Calculated properties

Compound, Symmetry, Case, Theory, Remark, Result, lab value
lead monosulfide (PbS), P21/m, pressurized to 1.5 GPa, DFT (r2SCAN), -, V/N 28.6 Å3/atom, "PbS (Fm-3m) at ambient pressure: volume 25.91 Å³/atom (150 K, diffraction)"
NaCaLaF6, P3, -3% biaxial strain in the (0001) plane, r2SCAN+SOC, -, E_strained − E_unstrained 9.871 meV/atom; ⟨σ∥⟩ (tension positive) -4.069 GPa, -
Ta3Sn, Cmmm, -, optB88-vdW, -, D(E) averaged from about 0.4 eV below to about 0.4 eV above EF 0.707 states/eV per atom, -
CsNaHgF6, P312, -, r2SCAN+SOC, -, formation enthalpy -1.91 eV per atom, -
Mn3Pt, P63/mmc, -, HSE12s, "doubtful: a missing or small moment may come from starting with too little spin, or none", V/N 11.5 Å3/atom, Mn3Pt (Pm-3m): volume 14.08 Å³/atom (diffraction)
RaGaO6I, P312, -, r2SCAN+D4, -, formation enthalpy -1.65 eV per atom, -
Lu4N3, I4/mmm, -, DFT (PBEsol), -, formation enthalpy -1.61 eV per atom, -
ordered TaSi0.5Ge0.5, P2/m, -, DFT (PBEsol), -, Poisson's ratio (Voigt–Reuss–Hill average) 0.308; polycrystalline longitudinal elastic wave velocity vl 4.914 km s⁻¹; transverse acoustic velocity vT in polycrystalline form 2.588 km s⁻¹; Debye temperature (elastic) 342.5 K, -
NiPt2Cu, Pmmm, -, SevenNet-0 (machine-learned potential), -, min. optical phonon freq. at Γ (imag. as negative) 62.43 cm^-1, -
Ir2AuZn3, Cmmm, -, SCAN, -, D(E) averaged from about 0.2 eV below to about 0.2 eV above EF 0.180 states/eV per atom, -
Cs2Ga2BrCl5, P1, +2% biaxial strain in the (001) plane, PBEsol+D3, -, calculated Eg 3.54 eV, -
HfVSi2O7, C2, pressurized to 1.5 GPa, LDA+U, -, calculated Eg 1.91 eV, -